{"compound": "Bi2Br3F3", "space_group": "C2/m, no. 12", "method": "PBE", "formation energy per atom [eV atom⁻¹]": -1.5}
{"compound": "TcO3F", "space_group": "P21/c", "method": "r2SCAN+rVV10", "atomic volume [Å³ per atom]": 13, "experiment": "volume = 13.40 Å³/atom (158 K, diffraction)"}
{"compound": "Ir4ScYB4", "space_group": "F222, no. 22", "method": "r2SCAN", "formation energy per atom [eV atom⁻¹]": -0.8}
{"compound": "Hf2CdBaSe6", "space_group": "P-31m, no. 162", "method": "r2SCAN+rVV10", "atomic volume [Å³ per atom]": 29}
{"compound": "AuKSe", "space_group": "Cmcm, no. 63", "method": "PBE", "atomic volume [Å³ per atom]": 32, "experiment": "volume = 29.27 Å³/atom (diffraction)"}
{"compound": "CdNa2Se2", "space_group": "Ibam, no. 72", "method": "r2SCAN", "formation energy per atom [eV atom⁻¹]": -1.1}
{"compound": "ThCu2Li2S4", "space_group": "R-3m, no. 166", "method": "r2SCAN", "atomic volume [Å³ per atom]": 19}
{"compound": "Cd4Ag2PtRh", "space_group": "P4/mmm, no. 123", "method": "r2SCAN+rVV10", "atomic volume [Å³ per atom]": 17}
{"compound": "antiperovskite InSc3N", "space_group": "Pm-3m, no. 221", "method": "r2SCAN", "density ρ [g cm⁻³]": 4.95, "E_hull (compound itself excluded from the hull) [meV per atom]": -113, "atomisation energy per atom [eV atom⁻¹]": 5.13, "Fermi-level density of states [per eV per atom]": 0.47}
{"compound": "FeTlSbI6", "space_group": "P-1, no. 2", "method": "r2SCAN+rVV10", "remark": "the magnetic order is undecided", "net magnetization [μB/atom]": 0.4}
{"compound": "CsGeBi", "space_group": "P63mc", "method": "HSE06", "calculated band gap [eV]": 0.2}
{"compound": "CuMoI4", "space_group": "Pmc21", "method": "HSE06+D3", "formation energy per atom [eV atom⁻¹]": -0.2}
{"compound": "Pb3Rh3Y2Lu", "space_group": "Amm2, no. 38", "method": "r2SCAN", "atomic volume [Å³ per atom]": 22}
{"compound": "Ga6Fe6Y", "space_group": "Immm, no. 71", "method": "r2SCAN", "net magnetization [μB/atom]": 1.0, "experiment": "Ga6Fe6Y (alloy, I4/mmm): saturation moment per atom = 0.6615 μB (magnetization)"}
{"compound": "Cs2P4S11", "space_group": "C2", "method": "r2SCAN+rVV10", "formation energy per atom [eV atom⁻¹]": -0.6}
{"compound": "AlRb3P2", "space_group": "Ibam, no. 72", "method": "r2SCAN", "formation energy per atom [eV atom⁻¹]": -0.6}
{"compound": "MnSr3N3H", "space_group": "P2_1/m, no. 11", "method": "r2SCAN", "formation energy per atom [eV atom⁻¹]": -0.9}
{"compound": "FeCsO2", "space_group": "Ima2, no. 46", "system": "transition: Néel", "method": "r2SCAN linear response", "Curie-Weiss temperature from linear response [K]": -1554, "width of the magnon spectrum calculated by linear response [meV]": 188, "spin-wave velocity (linear response) [km s⁻¹]": 61.4}
{"compound": "Li2YScO4", "space_group": "I-4m2", "method": "r2SCAN", "density ρ [g cm⁻³]": 3.84, "E_hull (compound itself excluded from the hull) [meV per atom]": 41, "atomisation energy per atom [eV atom⁻¹]": 6.00}
{"compound": "Y2Rb3Cl9", "space_group": "P321, no. 150", "method": "r2SCAN+rVV10", "density ρ [g cm⁻³]": 2.95, "atomisation energy per atom [eV atom⁻¹]": 4.19}
{"compound": "Cs2BaEuCl6", "space_group": "Fm-3m", "method": "r2SCAN", "formation energy per atom [eV atom⁻¹]": -2.6}
{"compound": "MnSr2SbO6", "space_group": "C2/m, no. 12", "method": "r2SCAN", "atomic volume [Å³ per atom]": 12}
{"compound": "ordered Se3BrCl", "space_group": "P-1, no. 2", "method": "r2SCAN+rVV10", "formation energy per atom [eV atom⁻¹]": -0.2}
{"compound": "Bi4Pt3La3", "space_group": "I-43d, no. 220", "method": "r2SCAN", "atomic volume [Å³ per atom]": 27}
{"compound": "SrLiN", "space_group": "P4_2/mmc, no. 131", "method": "AFQMC on cohesion (with the RPA's size correction)", "atomisation energy per atom calculated with AFQMC [eV atom⁻¹]": 3.30, "correlation fraction of the cohesive energy (E_coh^corr/E_coh) [%]": 53}
{"compound": "Co2O3", "space_group": "C2/m, no. 12", "method": "r2SCAN+U", "shear modulus G [GPa]": 63.4, "Young's modulus [GPa]": 166}
{"compound": "FeMn3N", "space_group": "Pm-3m, no. 221", "method": "r2SCAN", "formation energy per atom [eV atom⁻¹]": -0.3}
{"compound": "Au2RbBr7", "space_group": "C2, no. 5", "method": "HSE06", "calculated minimum direct band gap [eV]": 1.70}
{"compound": "Al2Si3O10H2", "space_group": "P1, no. 1", "method": "r2SCAN+D4", "net magnetization [μB/atom]": 0.0}
{"compound": "SrCoTe2O6", "space_group": "P2_1, no. 4", "method": "r2SCAN+U", "net magnetization [μB/atom]": 0.0}
{"compound": "K2RbAs7", "space_group": "P-1, no. 2", "method": "r2SCAN+rVV10", "atomic volume [Å³ per atom]": 33}
{"compound": "rock-salt AgCl", "space_group": "Fm-3m", "method": "AFQMC on cohesion (against r2SCAN+rVV10)", "AFQMC correction to E_coh [eV atom⁻¹]": -0.11}